First-principles data

In2Ga2BAs5 (space group R3m) (-4.5% biaxial strain in the (0001) plane) was studied in r2SCAN, where its cell volume per atom equals 21.7 Å^3/atom.
Within HSE06, Co2B3 (space group P63/mmc) is found to have a cell volume per atom of 7.8 Å^3/atom.
Within BEEF-vdW, CdLi5 (space group P-62m) is found to have a cell volume per atom of 18.8 Å^3/atom.
Within HSE06, La2Co4MgZn (space group Amm2) (remark: doubtful) is found to have a cell volume per atom of 21.8 Å^3/atom.
rubidium lanthanum indium telluride (Rb2LaInTe4) (space group P2/m) was studied in SevenNet-0 (machine-learned potential), where its cell volume per atom equals 39.7 Å^3/atom.
Within rev-vdW-DF2, Ge3As2Sb (space group C2/m) (+3% biaxial strain in the (001) plane) is found to have a cell volume per atom of 26.4 Å^3/atom.
zirconium platinum germanide (Zr4Pt7Ge6) (space group Im-3m) (at 2.5 GPa) was studied in PBEsol, where its cell volume per atom equals 16.4 Å^3/atom.
VAsO5 (space group P4/nmm) was studied in HSE06+D3, where its cell volume per atom equals 12.8 Å^3/atom. Experimentally, VAsO5 (P21/c) has a volume of 11.92 Å³/atom (298 K, diffraction).
Within PBEsol, CsCl-type SrTe (space group Pm-3m) (at 3 GPa) is found to have a cell volume per atom of 30.3 Å^3/atom.
C8H10N14O4 (space group P-1) (-2% biaxial strain in the (001) plane) was studied in PET-OMat-S+D3(BJ) (machine-learned potential), where its cell volume per atom equals 9.8 Å^3/atom. In the lab, unstrained C8H10N14O4 (P-1) shows a volume of 9.96 Å³/atom (150 K, diffraction).
intermetallic NiCuAl (space group Imma) was studied in r2SCAN, where its cell volume per atom equals 12.4 Å^3/atom.
Within MACE-MPA-0+D3(BJ) (machine-learned potential), ScBi3Sb2S9 (space group P3m1) is found to have a cell volume per atom of 24.2 Å^3/atom.